First-principles data

DFT (PBE) gives a free-standing 2D crystal of SnMgO2 (+3% uniaxial strain along the shortest lattice vector, other dimensions fixed) (remark: doubtful) an ionisation energy of 3.81 eV.
DFT (PBEsol) predicts that cubic perovskite potassium tantalate ((001)-plane biaxial strain: +0.8%) has an elastic strain energy of 2.288 meV atom⁻¹ and an average of the two in-plane principal stresses (tension taken as positive) of 3.869 GPa.
DFT (PBE) predicts that zinc blende boron phosphide [No. 216] (remark: without LO-TO splitting) has a highest Γ-point phonon frequency of 800 1/cm. In the lab, BP (F-43m) shows a highest zone-centre phonon of 794 cm⁻¹ (zinc blende, 300 K, Raman scattering).
DFT (PBE) gives RuPb2TaO6 [No. 225] ((111)-plane biaxial strain: -1%) an atomic volume of 13.0 Å^3/atom.
DFT (PBE) predicts that BaHg [No. 221] ((001)-plane biaxial strain: +1%) has a DOS near E_F (about ±0.2 eV) of 0.732 states/eV per atom, a mean Fermi velocity ⟨v_F⟩ of 6.316 10⁵ m/s, an elastic strain energy of 0.946 meV atom⁻¹ and an average of the two in-plane principal stresses (tension taken as positive) of 0.465 GPa.
DFT (PBEsol) gives a free-standing 2D crystal of vanadium disulfide (VS2) (uniaxial ΔL/L_0 = +1.5% along the in-plane direction orthogonal to a shortest lattice vector) a spin polarization ratio near the Fermi energy of -13.14 %, a largest atomic spin magnetic moment of 0.702 μB, an elastic strain energy of 1.813 meV atom⁻¹ and a 2D uniaxial stress σ (positive in tension) of 1.433 N/m.
MACE-MPA-0 (machine-learned potential) predicts that SnSiO4 [No. 113] ((001)-plane biaxial strain: -0.75%) has an elastic strain energy of 1.250 meV atom⁻¹ and an average of the two in-plane principal stresses (tension taken as positive) of -2.677 GPa.
rev-vdW-DF2 gives Au6GaAlH12 [No. 166] (at 2 gigapascals) a dilatation ΔV/V of -10.86 %.
PET-OMAD-S (machine-learned potential) gives SbAl3PAs3 [No. 6] a VRH shear modulus G of 27.07 GPa, a Young's modulus E in the Hill approximation of 69.45 GPa, a ν_H of 0.283, an isotropic aggregate V_P of 4.640 km/s, a transverse elastic wave velocity in the polycrystal of 2.554 km/s and a Debye temperature derived from elastic moduli of 298.3 K.
DFT-LDA predicts that NiAs-type nickel bismuthide [No. 194] (-2% [0001] uniaxial strain) has an atomic volume of 18.3 Å^3/atom.
PET-MAD-S 1.6 (machine-learned potential) predicts that Mo2Al3 [No. 139] has a softest optical mode frequency at q = 0 (negative if unstable) of 144.4 1/cm.
r2SCAN meta-GGA predicts that NiHg4 [No. 229] (at 4.5 gigapascals) (remark: without LO-TO splitting) has a highest Γ-point phonon frequency of 237 1/cm.